Calculated properties

compound	space group	case	theory	remark	result	measured
Pb$_3$CdS$_2$Se$_2$	R3m	chlorine on the sulfur site (next to 3 Cd and 3 Pb), 1 in 8	DFT-HSE06	-	calculated largest E$_g$ near the Fermi energy 0.981 eV; calculated ε(lowest unoccupied) − ε(highest occupied) 0.000 eV	-
hexagonal GST147	P-3m1	niobium on the antimony site (site 2 of 2), 1 in 16	PBE0	-	calculated largest E$_g$ near the Fermi energy 0.811 eV; total spin moment per cell 2 μB; maximum site-projected spin moment 1.571 μB	GeSb4Te7 (amorphous): optical gap 0.5 eV (film, optical transmission)
pyrite-type stannic oxide	Pa-3	rhodium on the tin site, 1 in 16	DFT-HSE06	doubtful	calculated largest E$_g$ near the Fermi energy 1.802 eV	undoped SnO2 (P42/mnm): band gap 3.59 eV
CsLaIn2Br6	R3	neutral Cs interstitial, 30-atom cell	DFT-HSE06	-	calculated largest E$_g$ near the Fermi energy 2.186 eV; calculated ε(lowest unoccupied) − ε(highest occupied) 0.941 eV; total spin moment per cell 1 μB; maximum site-projected spin moment 0.232 μB	-